DFT results

formula  symmetry  system  method  volume per atom [Å3/atom]  expt.
Fe3 In1 O6  R3, No. 146  -1.5% biaxial strain in the (0001) plane  PET-OMat-S (machine-learned potential)  11.0  -
zinc-blende ZnTe  -  +3.6% biaxial strain in the (001) plane  GGA-PBE  30.4  unstrained ZnTe (F-43m): volume 28.22 Å³/atom (diffraction)
Ga7N2P3As2  Cm  -  GFN1-xTB (tight binding)  19.8  -
Mo1 P1  P$\bar{6}$m2, No. 187  -1.6% uniaxial strain along [0001]  r²SCAN  14.4  unstrained Mo1 P1 (P-6m2): volume 14.35 Å³/atom (diffraction)